First-principles data

WMoO₆ (space group P4mm, tetragonal), Nb_W center, 1-in-4 replacement / PET-OMAD-S (machine-learned potential) / substitution energy E_sub -0.15 eV
GeBi2S2Te2 (space group R3m) / rVV10 / lattice parameter a 4.215 Å / unit-cell parameter c 40.43 Å / D_calc 6.486 g/cm3 / mean distance to the closest neighbouring atom 2.894 Å / mean interlayer distance 13.48 Å
PtPdGe₂ (space group Pmc2₁, orthorhombic), (010) surface plane, slab thickness = 6.1 Å / PBEsol / surface energy σ 1.81 J/m²
Ta2NbCN2 (space group Amm2) / MACE-MPA-0 (machine-learned potential) / lowest zone-center optical phonon frequency (negative if imaginary) 111.2 1/cm
marcasite FeTe2 (space group Pnnm), (010) surface, 15.6 Å film / LDA (remark: doubtful: it includes the strain energy of another functional's geometry) / surface energy σ 1.17 J/m²
ilmenite-type magnesium metastannate, (0001) surface plane, slab thickness = 18.8 Å / PBE / electron affinity χ 3.18 eV
yttrium nickel borocarbide (space group I4/mmm, tetragonal), (100) surface plane, slab thickness = 7.0 Å / PBE / calculated electronic band gap 0.00 eV [experiment: bulk YNi2B2C (I4/mmm): band gap 0 eV (a metal, no gap)]
MgZnO₂ (space group Pmc2₁, orthorhombic) / PBE / volume 12.3 A^3/atom